DFT results

wurtzite InSb (space group P63mc) / DFT-PBEsol (remark: doubtful) / G_Hill 18.43 GPa / E_Hill 48.35 GPa / C11 68.23 GPa / C12 36.08 GPa / C13 22.79 GPa / C33 86.05 GPa; vs lab value: InSb (F-43m): shear modulus = 22.1 GPa (isotropic average of measured elastic constants); InSb (zincblende, F-43m): Young's modulus = 61.9 GPa (isotropic polycrystal average)
MgGeN2 (space group P3m1) / MACE-MPA-0 (machine-learned potential) / G_Hill 67.70 GPa / E_Hill 172.9 GPa / C11 227.2 GPa / C12 83.31 GPa / C13 68.96 GPa / C33 266.5 GPa
tetragonal Ni3Co2Fe4Mn (space group P4mm) / PET-OMat-S (machine-learned potential) / G_Hill 76.38 GPa / E_Hill 194.9 GPa / C11 282.9 GPa / C12 17.99 GPa / C13 121.5 GPa / C33 227.7 GPa
trigonal Zn6S2Se3Te (space group P3m1) / PET-MAD-S 1.6 (machine-learned potential) / G_Hill 29.47 GPa / E_Hill 76.31 GPa / C11 102.5 GPa / C12 44.59 GPa / C13 35.23 GPa / C33 122.7 GPa
trigonal GdLaO2Te (space group P3m1) / MACE-MPA-0 (machine-learned potential) / G_Hill 42.54 GPa / E_Hill 109.7 GPa / C11 130.6 GPa / C12 60.20 GPa / C13 61.34 GPa / C33 155.0 GPa
rutile-type SiO2 / DFT-PBE / G_Hill 197.1 GPa / E_Hill 475.4 GPa / C11 385.5 GPa / C12 168.9 GPa / C13 178.3 GPa; vs lab value: shear modulus = 220 GPa (ultrasonic sound velocities), Young's modulus = 536.2 GPa (single crystal, Hill average of measured single-crystal constants), C11 = 453 GPa (stishovite (rutile structure), 298 K), C12 = 211 GPa (stishovite (rutile structure), 298 K), C13 = 203 GPa (stishovite (rutile structure), 298 K)
tetragonal Cd3SeTe2 (space group I-4m2) / Stillinger-Weber (force field) / G_Hill 22.72 GPa / E_Hill 58.51 GPa / C11 77.92 GPa / C12 25.40 GPa / C13 34.08 GPa / C33 70.09 GPa
cubic Cd3BaS4 (space group Pm-3m) / DFT-PBE / G_Hill 22.31 GPa / E_Hill 58.86 GPa / C11 86.51 GPa / C12 38.25 GPa / C44 21.17 GPa